Within DFT-PBE, MnFePd6 (Fm-3m) is found to have a DOS within ~0.2 eV of E_F of 0.804 states/eV per atom, a spin polarization ratio near the Fermi energy of -24.95 %, a G_VRH of 63.84 GPa, a Young's modulus E in the Hill approximation of 169.1 GPa, an elastic constant C11 of 210.3 GPa and an elastic constant C12 of 136.1 GPa.

AgZn (Fd-3m) was studied in DFT-PBEsol, where its DOS within ~0.2 eV of E_F equals 0.244 states/eV per atom and its ⟨v_F⟩ equals 14.26 10⁵ m/s.

La2CdSiO6 (No. 123) (lattice fixed to that of La2CoSiO6) was studied in DFT-PBEsol (remark: doubtful), where its DOS within ~0.2 eV of E_F equals 0.105 states/eV per atom.

Nb6InPb (No. 200) ((001) in-plane biaxial strain of -1.5%) was studied in DFT-PBEsol, where its DOS within ~0.2 eV of E_F equals 1.365 states/eV per atom, its ΔE vs. the undeformed cell equals 5.659 meV/atom and its average in-plane normal stress (+ tensile, − compressive) equals -3.908 GPa.

cubic Laves phase LaPt2 was studied in DFT-PBE, where its DOS within ~0.2 eV of E_F equals 0.384 states/eV per atom.

Within DFT (r2SCAN), TaNb2C3 (Amm2) is found to have a DOS within ~0.2 eV of E_F of 0.771 states/eV per atom.

SnPbSi (No. 156) was studied in DFT-PBEsol, where its DOS within ~0.2 eV of E_F equals 0.286 states/eV per atom.

trinickel silicide (Ni3Si) (No. 221) (at p = 10 GPa) was studied in revPBE (remark: doubtful), where its DOS within ~0.2 eV of E_F equals 0.467 states/eV per atom.

TiSeTe (P-6m2) was studied in DFT-PBE, where its DOS within ~0.2 eV of E_F equals 0.527 states/eV per atom.

double perovskite barium iron molybdate (No. 225) (at p = 6 GPa) was studied in DFT-PBEsol, where its DOS within ~0.2 eV of E_F equals 0.188 states/eV per atom, its spin polarization ratio near the Fermi energy equals -99.99 % and its largest atomic spin magnetic moment equals 3.660 μ_B. Measurements on Ba2FeMoO6 (Fm-3m) find an ordered moment of 4.1 μB (for Fe, give or take 0.1, at 10 K, by neutron diffraction, on a powder).

Hf2Zr2Si3Ge (No. 6) ((001) in-plane biaxial strain of +1.2%) was studied in DFT-PBE, where its DOS within ~0.2 eV of E_F equals 0.268 states/eV per atom.

Within DFT-PBE, Pt2GeSi (No. 25) is found to have a DOS within ~0.2 eV of E_F of 0.541 states/eV per atom and a ⟨v_F⟩ of 5.579 10⁵ m/s.

Within r²SCAN+D3(BJ), BeSnCTe (No. 24) (remark: doubtful) is found to have a DOS within ~0.2 eV of E_F of 0.103 states/eV per atom.

ScTaNb2Mn2 (Imm2) (at 5 GPa) was studied in revPBE, where its DOS within ~0.2 eV of E_F equals 0.724 states/eV per atom.

niobium diselenide (NbSe2) (No. 141) was studied in DFT (r2SCAN), where its DOS within ~0.2 eV of E_F equals 0.396 states/eV per atom.

Within AM05, Au2Cu (No. 164) ((0001) in-plane biaxial strain of +1.5%) is found to have a DOS within ~0.2 eV of E_F of 0.284 states/eV per atom, a ⟨v_F⟩ of 11.26 10⁵ m/s, a ΔE vs. the undeformed cell of 4.672 meV/atom and an average in-plane normal stress (+ tensile, − compressive) of 3.033 GPa.